When Hf1 O6 Pb2 Zr1 (Pmm2, orthorhombic) (uniaxially strained by +1.6% along [001]) is calculated with PBE, the lattice constant a is 4.137 Å, the lattice constant b is 8.278 Å, the lattice constant c is 4.333 Å, the density is 8.729 g/cm³, the mean distance to the nearest neighbour is 2.144 Å and the shortest distance from O to its first shell of neighbours is 1.979 Å.

We ran PBE on Ga1 O3 Sc1 (Pnma, orthorhombic) (uniaxially strained by +1.5% along [001]) and found that its lattice constant a is 5.360 Å, its lattice constant b is 7.568 Å, its lattice constant c is 5.131 Å, its density is 5.191 g/cm³, its mean distance to the nearest neighbour is 2.011 Å and its shortest distance from Ga to its first shell of neighbours is 1.974 Å.

When Ba1 Hf2 O6 Sr1 (P4/mmm, tetragonal) (uniaxially strained by -1.5% along [110]) is calculated with LDA, the lattice constant a is 4.073 Å, the lattice constant c is 8.195 Å, the density is 8.284 g/cm³, the mean distance to the nearest neighbour is 2.199 Å, the shortest distance from Sr to its first shell of neighbours is 2.849 Å and the longest distance from Sr to its first shell of neighbours is 2.910 Å.

When CoCO3 (R-3c) is calculated with PBE, the lattice constant a is 4.686 Å, the lattice constant c is 15.06 Å, the density is 4.138 g/cm³, the mean distance to the nearest neighbour is 1.461 Å, the shortest distance from C to its first shell of neighbours is 1.296 Å and the longest distance from C to its first shell of neighbours is 1.296 Å. Experiment gives CoCO3 (R-3c) a = 4.68 Å (cobaltocalcite) and a density of 4.13 g/cm³ (given as relative density).

When Al2 La3 O9 Ti1 (Cmmm, orthorhombic) is calculated with r2SCAN, the lattice constant a is 5.408 Å, the lattice constant b is 16.27 Å, the lattice constant c is 3.864 Å, the density is 6.472 g/cm³, the mean distance to the nearest neighbour is 2.041 Å and the shortest distance from Ti to its first shell of neighbours is 1.932 Å.

We ran PBE on Nb1 Si6 Ti2 (C222, orthorhombic) (uniaxially strained by +1.5% along [010]) and found that its lattice constant a is 4.753 Å, its lattice constant b is 8.346 Å, its lattice constant c is 6.591 Å, its density is 4.537 g/cm³, its mean distance to the nearest neighbour is 2.576 Å and its shortest distance from Si to its first shell of neighbours is 2.549 Å.

When Hg1 Se2 Zn1 (P3m1, trigonal) is calculated with r2SCAN, the lattice constant a is 4.169 Å, the lattice constant c is 27.70 Å, the density is 6.753 g/cm³, the mean distance to the nearest neighbour is 2.522 Å, the shortest distance from Hg to its first shell of neighbours is 2.635 Å and the longest distance from Hg to its first shell of neighbours is 2.648 Å.

When CuBSe2 (Cm) (at 5 GPa) is calculated with PBEsol, the lattice constant a is 7.876 Å, the lattice constant b is 3.226 Å, the lattice constant c is 5.990 Å, the density is 5.874 g/cm³, the mean distance to the nearest neighbour is 2.000 Å and the mean distance from the Cu site to its 7 nearest neighbours is 2.567 Å.

When F18 Mn2 Na6 Ti1 (P-3m1, trigonal) is calculated with PBE+U, the lattice constant a is 9.636 Å and the lattice constant c is 4.645 Å.

We ran PBE on As5 Co3 Ni6 Sr1 (P63/mmc, hexagonal) and found that its lattice constant a is 6.794 Å and its lattice constant c is 10.91 Å.

We ran PBE on delta-MoN (P63mc) (+1.5% biaxial strain in the (0001) plane) and found that its lattice constant a is 5.833 Å, its lattice constant c is 5.605 Å, its density is 8.845 g/cm³, its mean distance to the nearest neighbour is 2.153 Å, its shortest distance from N to its first shell of neighbours is 2.140 Å and its longest distance from N to its first shell of neighbours is 2.235 Å. As measured, unstrained MoN (hexagonal) has a density of 9.18 g/cm³ (theoretical (full) density). As measured, unstrained MoN (hexagonal, P63mc) has a = 5.725, c = 5.608 Å (superstructure cell with doubled axes).

When Mo1 O6 W1 (P4cc, tetragonal) is calculated with PBEsol, the lattice constant a is 5.212 Å, the lattice constant c is 7.932 Å, the density is 5.791 g/cm³, the mean distance to the nearest neighbour is 1.817 Å, the shortest distance from Mo to its first shell of neighbours is 1.717 Å and the longest distance from Mo to its first shell of neighbours is 1.893 Å.

We ran LDA on YScAl2N4 (P2/m) (-1% biaxial strain in the (001) plane) and found that its lattice constant a is 5.233 Å, its lattice constant b is 3.064 Å, its lattice constant c is 5.378 Å, its density is 4.982 g/cm³, its mean distance to the nearest neighbour is 2.115 Å and its shortest distance from N to its first shell of neighbours is 2.064 Å.

We ran PBE on a sheet of PTeAsSe2 (+1.5% uniaxial strain in its plane, at right angles to a shortest lattice vector) and found that its lattice constant a is 3.779 Å, its lattice constant b is 10.06 Å, its mean distance to the nearest neighbour is 2.507 Å, its height between the outermost atoms is 5.524 Å, its shortest distance from Te to its first shell of neighbours is 2.639 Å and its longest distance from Te to its first shell of neighbours is 2.804 Å.

We ran LDA on Cu2 I1 N1 (I-4m2, tetragonal) (external pressure of 2 GPa) and found that its lattice constant a is 3.524 Å, its lattice constant c is 11.84 Å, its density is 6.053 g/cm³, its mean distance to the nearest neighbour is 1.995 Å, its shortest distance from I to its first shell of neighbours is 2.558 Å and its longest distance from I to its first shell of neighbours is 2.558 Å.

We ran PBEsol on Au3 Nb1 S2 Te2 (Cmm2, orthorhombic) (remark: doubtful) and found that its lattice constant a is 7.836 Å and its mean distance from the Au site to its 2 nearest neighbours is 2.449 Å.

When Cd1 O2 Sn1 (P21/m, monoclinic) (external pressure of 3 GPa) is calculated with PBE+D3(BJ), the lattice constant a is 5.024 Å, the lattice constant b is 3.431 Å, the lattice constant c is 7.701 Å, the density is 6.667 g/cm³, the mean distance to the nearest neighbour is 2.119 Å and the shortest distance from Cd to its first shell of neighbours is 2.238 Å.

When O2 Sn1 Zn1 (P4mm, tetragonal) (external pressure of 2 GPa) is calculated with PBE+D3(BJ), the lattice constant a is 3.850 Å, the lattice constant c is 4.184 Å, the density is 5.785 g/cm³, the mean distance to the nearest neighbour is 2.063 Å, the shortest distance from O to its first shell of neighbours is 2.012 Å and the longest distance from O to its first shell of neighbours is 2.217 Å.

When Ruddlesden-Popper Sr2SnO4 (I4/mmm) (-0.8% biaxial strain in the (110) plane) is calculated with r2SCAN, the lattice constant a is 4.059 Å, the lattice constant c is 12.55 Å, the density is 5.746 g/cm³, the mean distance to the nearest neighbour is 2.140 Å, the shortest distance from Sn to its first shell of neighbours is 2.030 Å and the longest distance from Sn to its first shell of neighbours is 2.056 Å. Measurements on unstrained Sr2SnO4 (K2NiF4 type, I4/mmm) find a = 4.052, c = 12.58 Å.

When Ga2 Pd2 Sm1 (I4/mmm, tetragonal) (-2% equibiaxial strain in (110)) is calculated with LDA, the lattice constant a is 4.087 Å, the lattice constant c is 10.60 Å, the density is 9.440 g/cm³, the mean distance to the nearest neighbour is 2.593 Å, the shortest distance from Pd to its first shell of neighbours is 2.470 Å and the longest distance from Pd to its first shell of neighbours is 2.470 Å. When unstrained Ga2 Pd2 Sm1 (I4/mmm) is measured, a = 4.217, c = 10.414 Å (298 K, diffraction).

When B3 Ga2 P5 (Imm2, orthorhombic) (uniaxially strained by -1.2% along [001]) is calculated with PBEsol, the lattice constant a is 3.425 Å, the lattice constant b is 17.22 Å, the lattice constant c is 4.916 Å, the density is 3.743 g/cm³, the mean distance to the nearest neighbour is 2.047 Å and the shortest distance from P to its first shell of neighbours is 1.988 Å.

When Mo1 N3 W2 (Amm2, orthorhombic) (+1% equibiaxial strain in (001)) is calculated with r2SCAN, the lattice constant a is 2.907 Å, the lattice constant b is 2.890 Å, the lattice constant c is 14.78 Å, the density is 13.52 g/cm³, the mean distance to the nearest neighbour is 2.188 Å and the shortest distance from Mo to its first shell of neighbours is 2.213 Å.

We ran PBE on Au1 I6 In1 Rb2 (Fm-3m, cubic) and found that its lattice constant a is 11.92 Å, its density is 4.880 g/cm³ and its mean distance to the nearest neighbour is 3.208 Å.

When Cr1 Fe1 Ge1 Si1 (P21, monoclinic) (-0.5% equibiaxial strain in (100)) is calculated with PBEsol, the lattice constant a is 4.599 Å, the lattice constant b is 4.520 Å, the lattice constant c is 4.564 Å, the density is 7.303 g/cm³, the mean distance to the nearest neighbour is 2.308 Å and the shortest distance from Si to its first shell of neighbours is 2.251 Å.

We ran PBE on Cs2 Cu1 I6 In1 (Fm-3m, cubic) (external pressure of 2 GPa) and found that its lattice constant a is 11.47 Å, its density is 5.311 g/cm³, its mean distance to the nearest neighbour is 3.050 Å, its shortest distance from Cu to its first shell of neighbours is 2.777 Å, its longest distance from Cu to its first shell of neighbours is 2.777 Å and its change in volume is -7.844 %.

We ran PBE on Hf10 Mn1 Sb5 (I422, tetragonal) and found that its lattice constant a is 11.02 Å and its lattice constant c is 5.559 Å.

When Al8 Cu1 Mo2 Ru1 (Pmm2, orthorhombic) (+1% equibiaxial strain in (001)) is calculated with r2SCAN, the lattice constant a is 2.809 Å, the lattice constant b is 4.419 Å, the lattice constant c is 17.39 Å, the density is 4.402 g/cm³, the mean distance to the nearest neighbour is 2.578 Å and the shortest distance from Ru to its first shell of neighbours is 2.490 Å.

We ran PBEsol on Ca1 O6 Sr1 Ti2 (P4mm, tetragonal) (+1.2% equibiaxial strain in (001)) and found that its lattice constant a is 3.902 Å, its lattice constant c is 7.743 Å, its density is 4.499 g/cm³, its mean distance to the nearest neighbour is 2.046 Å and its strain normal to the (001) plane is -1.227 %.

We ran PBE on rock-salt ScN (Fm-3m, cubic) and found that its lattice constant a is 4.506 Å, its density is 4.280 g/cm³, its mean distance to the nearest neighbour is 2.253 Å, its shortest distance from N to its first shell of neighbours is 2.253 Å and its longest distance from N to its first shell of neighbours is 2.253 Å. Experiment gives ScN (Fm-3m) a = 4.496 Å (face-centred cubic) and a density of 4.21 g/cm³ (B1).

We ran r2SCAN on K6 Se4 Zn1 (P63mc, hexagonal) (external pressure of 0.5 GPa) and found that its lattice constant a is 10.13 Å, its lattice constant c is 7.819 Å, its density is 2.942 g/cm³, its mean distance to the nearest neighbour is 2.923 Å, its shortest distance from Se to its first shell of neighbours is 2.522 Å and its longest distance from Se to its first shell of neighbours is 2.526 Å.

We ran PBEsol on Fe2PtNi (Cmmm) and found that its lattice constant a is 5.125 Å, its lattice constant b is 7.309 Å, its lattice constant c is 2.608 Å, its density is 12.43 g/cm³, its mean distance to the nearest neighbour is 2.562 Å and its shortest distance from Fe to its first shell of neighbours is 2.562 Å.

When As2 S3 (P-1, triclinic) is calculated with PBE+D3(BJ), the lattice constant a is 5.807 Å, the lattice constant b is 8.509 Å, the lattice constant c is 9.944 Å, the density is 3.464 g/cm³, the mean distance to the nearest neighbour is 2.282 Å and the shortest distance from S to its first shell of neighbours is 2.274 Å. Experiment gives it a = 5.758, b = 8.717, c = 10.268 Å (single crystal, single-crystal X-ray diffraction, on the paper's own axes). Experiment gives As2 S3 (orpiment, P21/c) a density of 3.5 g/cm³ (specific gravity).